Calculated properties

[DFT (PBE)] Ni6Au6Ga3Al (P-6m2): largest spin moment on one atom = 0.000 μB
[r2SCAN meta-GGA] Sr₂RuSnO₆ (P4/mmm, No. 123) (remark: doubtful): largest spin moment on one atom = 1.456 μB
[DFT (PBE)] EuCO₃ (R3m, No. 160): largest spin moment on one atom = 6.659 μB
[PBE+U] Na₆TiMn₂F₁₈ (P3̄m1, No. 164): largest spin moment on one atom = 2.970 μB
[r2SCAN meta-GGA] K₆FeO₄ (P6₃mc, No. 186): largest spin moment on one atom = 3.900 μB
[vdW-DF-C09] CrI₂ (P2₁, No. 4): largest spin moment on one atom = 3.731 μB; vs experiment: CrI2 (Cmc21): ordered moment = 2.95 μB (for Cr, 8 K, time-of-flight neutron powder diffraction)
[DFT (PBE)] Pd3FeSn2 (Pnma): largest spin moment on one atom = 2.780 μB
[DFT (PBE)] rutile MnF₂ (P4₂/mnm, No. 136) (remark: doubtful: it relaxed to a cell whose proportions differ from the given one's by over 8%): largest spin moment on one atom = 4.442 μB; vs experiment: ordered moment = 5 μB (rutile, for Mn)
[r2SCAN meta-GGA] MnSbO2F2 (C2/c): largest spin moment on one atom = 3.790 μB
[DFT (PBE)] Ni₅Zn₂B₂As (P4/mbm, No. 127): largest spin moment on one atom = 0.000 μB
[r2SCAN meta-GGA] Sr₄Y₂Fe₂O₉ (Fmmm, No. 69): largest spin moment on one atom = 3.540 μB
[DFT (PBEsol)] FeSO4 (Cmcm), on the lattice of FeSeO4: largest spin moment on one atom = 2.639 μB; vs experiment: unstrained FeSO4 (CrVO4 type, Cmcm): ordered moment = 4.1 μB (for Fe)
[HSE06 hybrid DFT] RbYCr₂O₆ (P4/mmm, No. 123), ferromagnetic configuration: largest spin moment on one atom = 1.814 μB
[PBE+U] LaFeTi₂O₆ (I4̄2m, No. 121), using the LaFeSc₂O₆ cell parameters: largest spin moment on one atom = 3.636 μB
[DFT (PBE)] VPt₂Si₃ (Pmc2₁, No. 26): largest spin moment on one atom = 0.000 μB
[DFT (PBE)] Co₂Hf₃Sn₄ (Cm, No. 8): largest spin moment on one atom = 0.000 μB